Computed values

Q: What does rev-vdW-DF2 give for monoclinic Mn2PAsS6 in Cm?
A: The max. atomic spin moment m_s is 3.593 Bohr magnetons.

Experiment gives MnTe (P63/mmc) an ordered moment of 5 μB (NiAs type, for Mn).
Task: estimate the HSE06 result for alpha-MnTe (remark: not the ground state).
Answer: max. atomic spin moment m_s 4.436 Bohr magnetons

Q: What does PBE give for a (11-20) slab of trigonal cadmium manganese telluride (CdMnTe2) in P3m1 (film thickness 6.8 Å) (remark: not the ground state)?
A: The max. atomic spin moment m_s is 4.699 Bohr magnetons.

Q: What does PBE give for orthorhombic ordered V2CoNiSi0.5Ge1.5 in Fmm2?
A: The max. atomic spin moment m_s is 0.553 Bohr magnetons and the mixing energy relative to V2CoNiSi2 and V2CoNiGe2 in the P-4m2 structure is -0.406 meV/atom.

As measured, NiI2 (R-3m) has an ordered moment of 1.6 μB (for Ni, at 4.2 K).
Q: What does PBEsol give for CdCl2-type NiI2 (remark: not the ground state)?
A: The max. atomic spin moment m_s is 1.248 Bohr magnetons.

Q: What does PBE give for a neutral N vacancy (site 1 of 2) in beta-Si3N4 in P63/m (28-atom cell)?
A: The max. atomic spin moment m_s is 0.103 Bohr magnetons.

Measurements on FeCo (Pm-3m) find an ordered moment of 2.9 μB (for Fe).
Task: estimate the WC result for α′-FeCo.
Answer: max. atomic spin moment m_s 2.715 Bohr magnetons

Task: estimate the HSE06 result for a neutral vacant Se site (VSe) (6-fold site) in rhombohedral Sb2Se3 in R-3m (35 atoms per supercell).
Answer: max. atomic spin moment m_s 0.000 Bohr magnetons